First-principles data

GeSi5 [I-4m2, #119], -2.25% biaxial strain parallel to (001) by DFT (PBE) (remark: without LO-TO splitting) -> highest phonon wavenumber at q = 0 (without LO–TO splitting) 503 cm-1
Hg2SSe [P3m1, #156], -2.25% biaxial strain parallel to (0001) by PET-OMat-S (machine-learned potential) (remark: without LO-TO splitting) -> highest phonon wavenumber at q = 0 (without LO–TO splitting) 233 cm-1
Pr2SnAu2 [P4/mbm] by PET-OMat-S (machine-learned potential) (remark: without LO-TO splitting) -> highest phonon wavenumber at q = 0 (without LO–TO splitting) 135 cm-1
CdZnO2 [R3m, #160], +1% biaxial strain parallel to (0001) by DFT (PBE) (remark: without LO-TO splitting) -> highest phonon wavenumber at q = 0 (without LO–TO splitting) 506 cm-1
AgSb2Au [Cmmm] by DFT (LDA) (remark: without LO-TO splitting) -> highest phonon wavenumber at q = 0 (without LO–TO splitting) 128 cm-1
Co3O4 [Fd-3m], +1.5% biaxial strain in the (001) plane by CHGNet 0.3.0 (machine-learned potential) (remark: without LO-TO splitting) -> highest phonon wavenumber at q = 0 (without LO–TO splitting) 444 cm-1; vs expt.: unstrained Co3O4 (normal cubic spinel, Fd-3m): highest zone-centre phonon = 691 cm⁻¹ (Raman)
Hf2Zr4C3N3 [Cm, #8] by MACE-MPA-0 (machine-learned potential) (remark: without LO-TO splitting) -> highest phonon wavenumber at q = 0 (without LO–TO splitting) 610 cm-1
Ga4PAs2Sb [Pm, #6] by PET-MAD-S 1.6 (machine-learned potential) (remark: without LO-TO splitting) -> highest phonon wavenumber at q = 0 (without LO–TO splitting) 336 cm-1